Computed values

When CdZn4S2Te3 (R3m) is calculated with DFT-LDA, the calculated band-gap energy is 0.23 eV.
When the (001) surface plane of CaMgGe (calcium magnesium germanide) (P4/nmm) (14.6-Å-thick slab) is calculated with HSE12s, the calculated band-gap energy is 0.52 eV.
When CsRb3Cd2Pb2 (Pm) is calculated with evGW0@r2SCAN, the calculated band-gap energy is 0.68 eV.
We ran evGW0@r2SCAN on AlVNb2O8 (Cm) and found that its calculated band-gap energy is 2.22 eV.
When CeIrGe3 (cerium iridium germanide) (I4mm) is calculated with hybrid DFT (HSE06), the calculated band-gap energy is 0.00 eV. In experiments on it, the band gap is 0 eV (a metal, no gap).
We ran PBEsol+DMFT on intermetallic Fe8Ni2In3Ga (Pm) and found that its calculated band-gap energy is 0.00 eV.
When CeGaO3 (cerium gallate) (Pnma) is calculated with PBEsol+SOC, the calculated band-gap energy is 0.00 eV.
When the (111) intermetallic WMo surface (Fd-3m) (7.3-Å-thick slab) is calculated with DFT-LDA, the calculated band-gap energy is 0.00 eV.
We ran hybrid DFT (HSE06) on Fe6Ga4Si5Ge3 (Amm2) and found that its calculated band-gap energy is 0.00 eV.
We ran DFT (r2SCAN) on the (11-20) surface plane of SrAg2Te2 (strontium silver telluride) (P-3m1) (6.9-Å-thick slab) and found that its calculated band-gap energy is 1.70 eV.
We ran DFT (PBEsol) on Cs3KS2 (cesium potassium sulfide) (P-4m2) and found that its calculated band-gap energy is 1.90 eV.
When intermetallic Co4MnAlGa2 (P4/mmm) is calculated with HSEsol, the calculated band-gap energy is 0.00 eV.
We ran HISS on the (110) surface of In2PSb (I-42d) (8.8 Å film) and found that its calculated band-gap energy is 1.82 eV.
When the (110) Cu2HgSiS2Se2 surface (Fmm2) (8.3-Å-thick slab) is calculated with hybrid DFT (HSE06), the calculated band-gap energy is 0.56 eV.
When LaLuAl2O6 (lanthanum lutetium aluminum oxide) (P4/mmm) is calculated with r2SCAN+rVV10, the calculated band-gap energy is 3.76 eV.
When Hf5TiN5 (C2/m) is calculated with hybrid DFT (HSE06), the calculated band-gap energy is 0.00 eV.
When intermetallic CrIr3 (P63/mmc) is calculated with SCAN+rVV10, the calculated band-gap energy is 0.00 eV.
We ran SOGGA on the (110) intermetallic VCrFe2 surface (F-43m) (4.0-Å-thick slab) and found that its calculated band-gap energy is 0.00 eV.
When a (001) slab of intermetallic AlSn4 (~13 Å thick, outermost Sn replaced by Ge) is calculated with hybrid DFT (HSE06), the calculated band-gap energy is 0.00 eV.
We ran hybrid DFT (HSE06) on the (100) intermetallic RuCu5 surface (C2/m) (7.7-Å-thick slab) and found that its calculated band-gap energy is 0.00 eV.
When the (11-20) surface of Ti2Co3Al2 (R3m) (4.1 Å film) is calculated with PBEsol+DMFT, the calculated band-gap energy is 0.00 eV.
When intermetallic BaMgAu (P4/nmm) is calculated with vdW-DF3-opt1, the calculated band-gap energy is 0.00 eV.
We ran hybrid DFT (HSE06) on the (110) surface plane of InNiSb (indium nickel antimonide) (F-43m) (8.7-Å-thick slab) and found that its calculated band-gap energy is 0.00 eV.
We ran HSE12s on intermetallic Zr2Al3 (P4/m) and found that its calculated band-gap energy is 0.00 eV.
When Sr2AgCuAs2 (Amm2) is calculated with GAM, the calculated band-gap energy is 0.00 eV.
When the (100) surface plane of LaBiTe (lanthanum bismuth telluride) (Pnma) (12.0-Å-thick slab) is calculated with hybrid DFT (HSE06), the calculated band-gap energy is 0.00 eV.
When a (0001) film of Ba2NiF6 (about 9 Å thick (on the ordered crystal's own axes), with Ca for the outermost Ba) is calculated with hybrid DFT (HSE06), the calculated band-gap energy is 6.45 eV.
When the (11-20) surface plane of Zr2W2C3 (zirconium tungsten carbide) (R-3m) (7.8-Å-thick slab) is calculated with DFT (PBEsol), the calculated band-gap energy is 0.00 eV.
We ran HISS on the (101) NbSiSb surface (P4/nmm) (13.3-Å-thick slab) and found that its calculated band-gap energy is 0.00 eV.
When YRhPdIn (F-43m) is calculated with hybrid DFT (HSE06), the calculated band-gap energy is 0.00 eV.
We ran hybrid DFT (HSE06) on a (110) slab of intermetallic TaNiAl2 (around 8 Å in thickness, indices relative to the ordered structure's axes, outermost Al exchanged for Ge) and found that its calculated band-gap energy is 0.00 eV.
We ran QSGW on B4AsP3 (P-43m) and found that its calculated band-gap energy is 2.01 eV.